C10H10Br2Cl4N2O2U (C2/m): theory against experiment

### Volume
| source | value | notes |
|---|---|---|
| r²SCAN+rVV10 | 14.46 Å³/atom | calculated |
| experiment | 15.11 Å³/atom | 293 K, diffraction |